Calculations on TiSeTe (P3m1) with PBE yield a density of states within about 0.4 eV of the Fermi level of 0.430 states/eV per atom.

Calculations on CoNiSSe (P-6m2) (2 + 2 superlattice) with PBE yield a density of states within about 0.4 eV of the Fermi level of 0.874 states/eV per atom, a spin polarisation near the Fermi level of -3.52 % and a largest spin moment on one atom of 0.218 μB.

With LDA, we obtain for bcc tantalum a density of states within about 0.4 eV of the Fermi level of 1.250 states/eV per atom, a Drude plasma energy (mean over directions) of 9.161 eV and a resistivity times mean free path, ρλ (mean over directions) of 4.094 10⁻¹⁶ Ω m². Experiment gives Ta (Im-3m) a plasma energy of 7.2 eV (295 K, Drude fit).

With PBEsol, we obtain for cubic perovskite BaGeO3 (Pm-3m) (remark: doubtful) a density of states within about 0.4 eV of the Fermi level of 0.051 states/eV per atom.

Calculations on NbWS4 (P-6m2) with LDA (remark: doubtful) yield a density of states within about 0.4 eV of the Fermi level of 0.362 states/eV per atom.

Calculations on ordered ZrSe0.5Te1.5 (P3m1) with r²SCAN yield a density of states within about 0.4 eV of the Fermi level of 0.252 states/eV per atom.

With PBEsol, we obtain for SnTaC2 (P3m1) (2 + 2 superlattice) a density of states within about 0.4 eV of the Fermi level of 0.239 states/eV per atom.

Calculations on ThCr2Si2-type Ni2BaAs2 with WC yield a density of states within about 0.4 eV of the Fermi level of 0.765 states/eV per atom.

With PBEsol, we obtain for AuAgSn2 (Pmma) a density of states within about 0.4 eV of the Fermi level of 0.354 states/eV per atom.

Calculations on BaAsP (P6/mmm) (1 + 1 superlattice) with RPBE yield a density of states within about 0.4 eV of the Fermi level of 0.434 states/eV per atom.

Calculations on ordered Zr0.5Ti0.5CrN2 (P4/mmm) (1 + 1 superlattice) with PBEsol yield a density of states within about 0.4 eV of the Fermi level of 0.412 states/eV per atom, a spin polarisation near the Fermi level of 14.55 % and a largest spin moment on one atom of 2.424 μB.

Calculations on PbSiSnGe (Pm) (1 + 1 superlattice) with PBEsol yield a density of states within about 0.4 eV of the Fermi level of 0.212 states/eV per atom.

Calculations on SnZrSe2S2 (P2/m) (2 + 2 superlattice) with r²SCAN+D3(BJ) yield a density of states within about 0.4 eV of the Fermi level of 0.130 states/eV per atom.

With PBE, we obtain for FeCaO2 (P4/mmm) a density of states within about 0.4 eV of the Fermi level of 0.437 states/eV per atom, a spin polarisation near the Fermi level of -56.56 % and a largest spin moment on one atom of 2.567 μB.

With PBEsol, we obtain for RuCo4 (C2/m) a density of states within about 0.4 eV of the Fermi level of 1.468 states/eV per atom, a spin polarisation near the Fermi level of -19.98 % and a largest spin moment on one atom of 1.433 μB.

Calculations on Hf4CN3 (C2/m) with optB86b-vdW yield a density of states within about 0.4 eV of the Fermi level of 0.263 states/eV per atom.

With PBE, we obtain for tetrataenite (FeNi) a density of states within about 0.4 eV of the Fermi level of 0.773 states/eV per atom, a spin polarisation near the Fermi level of -42.01 % and a largest spin moment on one atom of 2.631 μB. Measurements on FeNi (alloy, Fm-3m) find an ordered moment of 2.6 μB (for Fe, neutron diffuse scattering).

Calculations on ZrSc2As2SeS (Pmmm) (1 + 1 superlattice) with r²SCAN yield a density of states within about 0.4 eV of the Fermi level of 0.329 states/eV per atom.

With PBEsol, we obtain for Pb2La3Ca3 (R-3m) (1 + 1 superlattice) a density of states within about 0.4 eV of the Fermi level of 0.862 states/eV per atom, a shear modulus (Hill average) of 24.54 GPa, a Young's modulus (Hill average) of 59.97 GPa, a Poisson's ratio (Hill average) of 0.222, a longitudinal speed of sound in a polycrystal of 3.302 km/s and a transverse speed of sound in a polycrystal of 1.974 km/s.

Calculations on ordered Hf0.5Zr0.5VRe (Pmma) (2 + 2 superlattice) with PBEsol yield a density of states within about 0.4 eV of the Fermi level of 0.636 states/eV per atom.

With r²SCAN, we obtain for ScHfN2 (P4/mmm) (1 + 1 superlattice) a density of states within about 0.4 eV of the Fermi level of 0.207 states/eV per atom, a shear modulus (Hill average) of 189.7 GPa, a Young's modulus (Hill average) of 454.8 GPa, a Poisson's ratio (Hill average) of 0.199, a longitudinal speed of sound in a polycrystal of 7.428 km/s and a transverse speed of sound in a polycrystal of 4.554 km/s.

Calculations on silver gallium telluride (P3m1) with LDA yield a density of states within about 0.4 eV of the Fermi level of 0.309 states/eV per atom.

Calculations on MgLi (P-6m2) (1 + 1 superlattice) with LAK yield a density of states within about 0.4 eV of the Fermi level of 0.411 states/eV per atom.

Calculations on ZrTiSi (Cmcm) with PBEsol yield a density of states within about 0.4 eV of the Fermi level of 1.102 states/eV per atom.

Calculations on ScNb (P-6m2) (1 + 1 superlattice) with PBE yield a density of states within about 0.4 eV of the Fermi level of 1.247 states/eV per atom.

Calculations on NiFeMn (I4mm) with LDA (remark: doubtful) yield a density of states within about 0.4 eV of the Fermi level of 1.394 states/eV per atom, a spin polarisation near the Fermi level of -12.77 % and a largest spin moment on one atom of 1.321 μB.

With PBEsol, we obtain for AlCuCoMn (P4mm) (remark: not the ground state) a density of states within about 0.4 eV of the Fermi level of 0.594 states/eV per atom, a spin polarisation near the Fermi level of -5.29 % and a largest spin moment on one atom of 3.272 μB.

With PBE, we obtain for AlCrNbC (P63mc) a density of states within about 0.4 eV of the Fermi level of 0.585 states/eV per atom.

With PW91, we obtain for PtRh (P4/mmm) (1 + 1 superlattice) a density of states within about 0.4 eV of the Fermi level of 1.689 states/eV per atom.

With PBEsol, we obtain for TiTaZr2Si4 (Pm) (2 + 2 superlattice) a density of states within about 0.4 eV of the Fermi level of 0.399 states/eV per atom.

Calculations on Mo2WNbC2Si2 (P3m1) (1 + 1 superlattice) with r²SCAN+rVV10 yield a density of states within about 0.4 eV of the Fermi level of 0.499 states/eV per atom.

With PW91, we obtain for ZnPtY (I4mm) a density of states within about 0.4 eV of the Fermi level of 0.404 states/eV per atom.